First-principles data

| Compound | Space group | Case | expt. | Functional | Remark | Result |
|---|---|---|---|---|---|---|
| TiVCo2 | Pmm2 | - | - | SevenNet-0 (machine-learned potential) | - | mean atomic volume 12.5 Å3/atom |
| K2Se | P63/mmc | constrained to the K2S lattice | - | HSE06@PBE | - | calculated energy gap 3.49 eV |
| MgPt | P213 | - | formation enthalpy -157 kJ/mol (give or take 0.022, at 298 K, by solution calorimetry) | PET-MAD-S 1.6 (machine-learned potential) | - | E_form -0.75 eV atom⁻¹ |
| As2Te3 | - | sheet | - | PET-MAD-S 1.6+D3(BJ) (machine-learned potential) | - | lowest ω_opt(Γ) (< 0 if imaginary) 24.08 cm^-1 |
| Sm2CoZn4Sn | Cmcm | - | - | DFT (PBE) | - | mean atomic volume 20.0 Å3/atom |
| HfZr2NbO8 | R-3m | - | - | MACE-MPA-0 (machine-learned potential) | - | G_VRH 87.74 GPa; Young's modulus E in the Hill approximation 235.8 GPa; elastic constant C11 368.0 GPa; elastic constant C12 162.9 GPa; elastic constant C13 223.1 GPa; elastic constant C33 311.1 GPa |
| ordered Si0.5Ge0.5 | F-43m | constrained to the SiSn lattice | - | optB88-vdW | - | polycrystalline P-wave velocity 4.490 km/s; polycrystalline shear wave velocity 3.369 km/s; Debye temperature from elastic constants 353.3 K |
| Ba2ScNbO6 | P4/mmm | - | - | PBE0 | - | calculated direct gap Eg,dir 2.643 eV |
| alpha-Si3N4 | P31c | -1% biaxial strain in the (11-20) plane | - | GFN1-xTB (tight binding) | - | strain energy 2.430 meV per atom; mean in-plane normal stress in the tension-positive convention -3.470 GPa |
| BaSrHf2O6 | Amm2 | - | - | MACE-MPA-0 (machine-learned potential) | - | G_VRH 70.19 GPa; Young's modulus E in the Hill approximation 176.4 GPa; νH 0.257; polycrystalline P-wave velocity 5.254 km/s; polycrystalline shear wave velocity 3.006 km/s; Debye temperature from elastic constants 407.8 K |
| LiAlMnO4 | Pnma | - | - | PBE+U | - | largest single-site spin moment (m_max) 3.110 μ_B |
| Zn4S3Se | P3m1 | +2.4% shear strain between [0001] and [1-100] | - | PET-OMAD-S (machine-learned potential) | - | strain energy 0.961 meV per atom; shearing stress 0.646 GPa |
| Hf2TiTaO8 | P2/m | - | - | DFT (PBE) | - | mean atomic volume 12.1 Å3/atom |
| Se | Pm-3m | - | Se (P21/c): volume 30.28 Å³/atom (diffraction) | SevenNet-l3i5 (machine-learned potential) | - | mean atomic volume 22.6 Å3/atom |
| ordered CdS0.5Se0.5 | R-3m | - | - | DFT (PBE) | - | E_form -0.49 eV atom⁻¹ |
| magnetite (Fe3O4) | - | at a pressure of 8 GPa | Fe3O4 (Fd-3m) at ambient pressure: ordered moment 4 μB (powder, for Fe, 298 K, A (tetrahedral) site, room temperature uncertain) | DFT (PBE) | - | density of states within about 0.4 eV of the Fermi energy 0.443 states/eV per atom; spin polarization near the Fermi level -70.45 %; largest single-site spin moment (m_max) 3.308 μ_B |
| Hf2ZrO6 | Immm | - | - | MACE-MPA-0 (machine-learned potential) | - | mean atomic volume 11.1 Å3/atom |
| Y2CaSe4 | Fd-3m | - | - | DFT (PBEsol) | without LO-TO splitting | highest optical phonon frequency at Γ 222 cm^-1 |
| PbRuN2 | R3m | - | - | DFT (PBE) | doubtful: it includes the strain energy of another functional's geometry | E_form 0.64 eV atom⁻¹ |
| BaSrTi2O6 | P4/mmm | (001)-plane biaxial strain: +3%, cell clamped out of plane | - | DFT (PBE) | doubtful | direction-averaged hole mass mh (harmonic mean) 1.224 mₑ |
| TiZr2S6 | - | sheet, -2.4% uniaxial strain in its plane, at right angles to a shortest lattice vector | - | DFT (PBEsol) | - | valence band maximum below the vacuum level 5.99 eV |
| CdS | P63mc | - | CdS (phase not stated): band gap 2.4 eV (bulk macrocrystals) | DFT (PBEsol) | - | calculated energy gap 0.93 eV |
| CuGaSi | P4/nmm | -4.5% biaxial strain parallel to (001) | - | DFT (PBE) | - | mean atomic volume 15.9 Å3/atom |
| Ti4VC5 | R-3m | - | - | PET-OMat-S (machine-learned potential) | - | B0 254 GPa |